Simulation summary

Crystal  Space group  Case  Functional  Result  observed
Nd2CBr2  P-3m1, trigonal  -  r2SCAN+rVV10  theoretical density 5.80 g/cm3; signed distance to the hull of all other phases (positive above) 75 meV per atom  -
CsLuCdTe3  Cmcm, orthorhombic  -  r2SCAN+rVV10  theoretical density 6.16 g/cm3; signed distance to the hull of all other phases (positive above) -13 meV per atom; atomisation energy per atom 3.61 eV/atom  density 6.106 g/cm³ (orthorhombic, X-ray density)
KTl(CN)4  Cmmm, orthorhombic  -  r2SCAN, of the electrons alone, at long wavelengths  refr. index 1.491; birefringence magnitude 0.042  -
sulvanite-type Cu3NbS4  -  -  r2SCAN  theoretical density 4.14 g/cm3; signed distance to the hull of all other phases (positive above) -60 meV per atom; atomisation energy per atom 4.46 eV/atom  -
ZnSiAs2  P-42c  -  HSE06  total magnetic moment per atom 0.00 μ_B/atom  -
Ca5Ga3  I4/mcm  -  PBEsol, at 300 K with vibrations  finite-temperature volume V at 300 K (DFT-PBEsol, vibrations included) 28.69 A^3/atom  -
BaCu4As2  Cmmm, orthorhombic  -  r2SCAN+rVV10  cell volume per atom 18.1 A^3/atom  BaCu4As2 (R-3m): volume 18.09 Å³/atom (diffraction)
NaThTeF3  P3m1, trigonal  -  r2SCAN  theoretical density 6.46 g/cm3; signed distance to the hull of all other phases (positive above) 45 meV per atom; atomisation energy per atom 5.22 eV/atom  -
Y5GaAl2Si7  P-6m2, hexagonal  -  r2SCAN  Allen-Dynes logarithmic average frequency ωln calculated with the r2SCAN functional 15.2 meV; λL (clean limit, r2SCAN) 64 nm; ξ0 (clean limit, r2SCAN) 77 nm; superconducting gap variation over the Fermi surface (r2SCAN) 56 %; twice the first moment of the Eliashberg function α²F(ω) in r2SCAN 406 meV²  -
Ni2Si3P7  Pm  -  a learned potential, which relaxed it where DFT didn't  relaxed volume (MLIP only) 16.85 A^3/atom; formation energy ΔEf predicted by a machine-learned interatomic potential (MLIP) for its own relaxed structure -0.217 eV/atom; ML-potential energy above competing phases at the potential's own optimised structure 91 meV per atom  -
BiTeI  P3m1  temperature: 600, bands: hse06, doping: 20  Boltzmann transport at a constant relaxation time (r2SCAN's bands fitted to HSE06's, with spin-orbit coupling)  p-type Seebeck coefficient S (CRTA, p = 10²⁰ cm⁻³, T = 600 K) 161 μV K⁻¹; transport effective mass of holes for p = 10²⁰ cm⁻³ at 600 K 0.53 mₑ; complexity factor (p-type, 10²⁰ carriers/cm³, 600 K) 1.6; maximum p-type power factor at 600 K (τ = 10 fs) 20.1 μW/(cm K²); best-axis power factor S²σ at optimal hole doping at 600 K for a relaxation time of 10 fs 24.5 μW/(cm K²); p-type power factor anisotropy at 600 K (best-axis peak over worst-axis value at the same doping) 2.1  -
ordered GeAs0.5P1.5  Pnma, orthorhombic  temperature: 300, bands: hse06, carriers: holes, doping: 19  strained cells' stresses (r2SCAN+rVV10)  longitudinal elastic stiffness given to AMSET 57 GPa  -